In the lab, CaO (cubic, Fm-3m) shows a formation enthalpy of -634.9 kJ/mol (298 K). r2SCAN predicts that CaO (quicklime) (#194) has a heat of formation of -3.13 eV per atom.

r2SCAN gives fcc lanthanum trihydride a net spin moment of 0.00 Bohr magnetons per atom.

HSE06+D3 predicts that TiGeBr6 (#157) has a net spin moment of 0.00 Bohr magnetons per atom.

r2SCAN gives Rb3TlLa2O4 (#166) (no spin) a heat of formation of -2.23 eV per atom.

r²SCAN+rVV10 gives CaBi2Te4 (R-3m) a ρ of 6.71 g/cm³, a ΔE vs. competing phases of 11 meV/atom and an E_coh per atom of 3.21 eV per atom.

PBE predicts that AcMgTl (#186) has an atomic volume of 31.7 Å³ per atom.

Experiment gives ZnIn2Te4 (I-4) a band gap of 1.4 eV (roughly, a direct gap, at an unstated temperature, by optical absorption). r2SCAN predicts that defect chalcopyrite zinc indium telluride has a computed bandgap of 1.33 eV.

r²SCAN, static, by perturbation theory predicts that Li3CuCl4 (#121) has a d_powder(ω = 0) of 1.79 pm/V and a maximum static SHG coefficient for parallel polarizations of 2.44 pm/V.